Simulation summary

compound, symmetry, case, theory, remark, result, experimental value
ordered Cd0.25Hg0.75Se0.75Te0.25, R3m, -, HSE06, -, volume 30.8 Å³ per atom, -
ordered Ba0.25Sr0.75O, Pm-3m, -, r2SCAN, -, volume 18.4 Å³ per atom, -
Ti2Zn2C, R-3m, -, HSE06, doubtful: it includes the strain energy of another functional's geometry, formation energy -0.50 eV per atom, -
Cd3Ga2, P-3m1, -, r2SCAN, -, volume 22.2 Å³ per atom, -
CaC4S4, I41/amd, -, r2SCAN, -, formation energy -0.07 eV per atom, -
Si, Ia-3, -0.5% biaxial strain in the (111) plane, HSE06, -, "energy relative to the unstrained cell 0.660 meV/atom; mean in-plane stress, positive in tension -1.108 GPa", -
ordered Ta0.5Nb0.5Ru2Co, I4/mmm, -, r2SCAN, -, density of states within about 0.2 eV of the Fermi level 1.036 states/eV per atom, -
Ba4N2BrI, R-3m, -, PET-MAD-S 1.6 (machine-learned potential), -, shear modulus (Hill average) 19.43 GPa; Young's modulus (Hill average) 49.92 GPa; elastic constant C11 61.00 GPa; elastic constant C12 25.94 GPa; elastic constant C13 25.38 GPa; elastic constant C33 72.71 GPa, -
CsGaH4, F-43m, -, MACE-MPA-0 (machine-learned potential), -, formation energy -0.30 eV per atom, -
BiSeBr, P21/m, -, PET-MAD-S 1.6+D3(BJ) (machine-learned potential), -, lowest optical phonon at the zone centre (negative if imaginary) 38.30 cm⁻¹, -
InAl3P2As2, Amm2, -, GFN1-xTB (tight binding), -, volume 22.6 Å³ per atom, -
Hf4CN3, Cmmm, -, TPSS, doubtful: it includes the strain energy of another functional's geometry, formation energy -1.71 eV per atom, -
MoSiGe, P3212, -, PBEsol, -, bulk modulus 200 GPa, -
Ir5Tl, Cmmm, -, r2SCAN, -, lowest optical phonon at the zone centre (negative if imaginary) 70.73 cm⁻¹, -
MgHf4InN2, P-6m2, -, r2SCAN, -, density of states within about 0.2 eV of the Fermi level 0.403 states/eV per atom, -
SrAgAs, P63/mmc, -, r2SCAN, -, lattice constant a 4.536 Å; lattice constant c 8.398 Å; density 6.000 g/cm³; mean distance to the nearest neighbour 2.865 Å, "a = 4.528, c = 8.294 Å (powder XRD)"
NiAs-type NbS, -, -, HISS, -, computed band gap 0.00 eV, -
Ti2NbMo3N6, R3, -, HSE06, -, computed band gap 0.00 eV, -
VIr3, Pm-3m, -, WC, -, density of states within about 0.2 eV of the Fermi level 0.572 states/eV per atom; mean Fermi velocity 4.653 10⁵ m/s, -
ordered Mg0.4Cd0.4Hg0.2Te, Imm2, -, PBEsol+D3, -, volume 32.7 Å³ per atom, -
MoSSe, P21/m, on the lattice of ZrSSe, HSE06, -, computed band gap 0.00 eV, "MoSSe (P3m1): band gap = 1.96 eV (film, 1 layer, 13 K, scanning tunnelling spectroscopy)"
Sr2CaO3, P-3m1, (0001) in-plane biaxial strain of +1%, rSCAN, -, "energy relative to the unstrained cell 1.772 meV/atom; mean in-plane stress, positive in tension 1.966 GPa", -
GeSi5, Imm2, under 2 GPa, r2SCAN, without LO-TO splitting, highest zone-center phonon frequency 520 cm⁻¹, -
PdAuAg, I4mm, -, optB88-vdW, -, formation energy -0.08 eV per atom, -
NbRe4, I4/mmm, -, PBEsol, -, bulk modulus 338 GPa, -
YScO2S, P4mm, -, SevenNet-l3i5+D3(BJ) (machine-learned potential), -, bulk modulus 103 GPa, -
NaBZrO4, I-4, -, HSE06, -, computed band gap 5.87 eV, -
W2IrNi, Pmmm, -, r²SCAN+rVV10, -, volume 14.0 Å³ per atom, -
K2HfF4BrCl, Cm, under 3 GPa, PBEsol, without LO-TO splitting, highest zone-center phonon frequency 579 cm⁻¹, -
EuAgSeF, P4/nmm, +3% uniaxial strain along [110], HSE06, -, volume 20.4 Å³ per atom, "unstrained EuAgSeF (P4/nmm): volume = 19.89 Å³/atom (293 K, diffraction)"
ordered Mg0.5Zn0.5S, I-42d, under 4 GPa, r2SCAN, -, volume 20.0 Å³ per atom, -
Li2BaTiO4, I-42m, +0.75% uniaxial strain along [001], PBEsol, -, static dielectric constant 11.4, -